Calculated properties

We ran r²SCAN on Ba3Ag4Sn2 (space group C2/m) and found that its volume is 32.2 Å³/atom.

When PbAl2S4 (space group P4/nbm) is calculated with GGA-PBEsol, the volume is 22.5 Å³/atom.

We ran PET-OMAD-S (machine-learned potential) on RhSnTa4 (space group No. 97) and found that its volume is 17.8 Å³/atom.

We ran r²SCAN on KRhSe2 (space group No. 164) and found that its volume is 23.1 Å³/atom.

We ran SevenNet-l3i5 (machine-learned potential) on CrMn4RbS8 (space group No. 8) and found that its volume is 17.7 Å³/atom.

We ran r²SCAN on Sc2In2GaN5 (space group Immm) and found that its volume is 11.5 Å³/atom.

When CsFrH2O2 (space group No. 8) is calculated with PET-MAD-S 1.6 (machine-learned potential), the volume is 19.3 Å³/atom.

When PtIn2 (Fm-3m) is measured, the volume is 21.48 Å³/atom (diffraction). When PtIn2 (space group I4/mcm) is calculated with r2SCAN+SOC, the volume is 20.4 Å³/atom.

When AgPd10Zn (space group No. 12) is calculated with GGA-PBEsol, the volume is 14.6 Å³/atom.

We ran GGA-PBEsol on SnBiSe3 (space group P21/m) and found that its volume is 28.2 Å³/atom.

When Co3Fe4Pd (space group No. 139) is calculated with GGA-PBEsol, the volume is 11.6 Å³/atom.

When As2GaIn5P4 (space group No. 8) is calculated with MACE-MPA-0 (machine-learned potential), the volume is 26.6 Å³/atom.